BaSrZr2O6 (Fm-3m) was studied in PBE, where its density equals 5.616 g/cc, its nearest-neighbor distance averaged over all atoms equals 2.277 angstrom, its cell parameter a equals 8.413 angstrom and its average of the 6 shortest interatomic distances from the Zr site equals 2.103 angstrom.
Within PBEsol, a 2D slab of Bi3SbTe6 (under an in-plane biaxial strain of +1.5%) is found to have an electron affinity of 4.63 eV.
C4Ti3W (No. 221) (at the lattice parameters of V3WC4) was studied in PBE, where its electronic density of states near the Fermi level (within about 0.2 eV) equals 0.310 states/eV per atom.
In experiments on Cu (Fm-3m), the volume is 11.81 Å³/atom (diffraction). copper was studied in r²SCAN, where its cell volume per atom equals 11.5 A^3/atom.
Within PBE, ordered Zn0.5Mg0.5O (No. 129) (remark: without LO-TO splitting) is found to have a highest optical phonon frequency at Γ of 502 cm⁻¹.
Within PBE, CdTe3Zn2 (No. 8) (39% unlike-species pairs, Cm ordering) is found to have a cell volume per atom of 31.7 A^3/atom.
Within LDA, Al2RhRu (No. 123) is found to have a cell volume per atom of 12.9 A^3/atom.
In the lab, Al (Fm-3m) shows a volume of 16.41 Å³/atom (diffraction). aluminum was studied in revTPSS, where its cell volume per atom equals 16.1 A^3/atom.
Within PBEsol, AlB2N3 (No. 36) is found to have a cell parameter a of 2.715 angstrom, a cell parameter along the b axis of 14.66 angstrom, a c lattice constant of 4.339 angstrom, a density of 3.485 g/cc and a nearest-neighbor distance averaged over all atoms of 1.609 angstrom.
Within PET-OMat-S (machine-learned potential), B3 aluminum phosphide (+3% (111) biaxial strain) is found to have a strain energy per atom of 20.65 meV atom⁻¹ and an average of the two in-plane principal stresses (tension taken as positive) of 5.051 GPa.
Within PBE, GeTiO3 (Pm-3m) (remark: doubtful) is found to have a harmonic average of the effective mass of holes over crystal directions of 1.501 m₀.
Ga5In3Se5Te3 (No. 156) (+1.5% (0001) biaxial strain) was studied in PET-OMat-S+D3(BJ) (machine-learned potential), where its strain energy per atom equals 3.246 meV atom⁻¹ and its average of the two in-plane principal stresses (tension taken as positive) equals 1.194 GPa.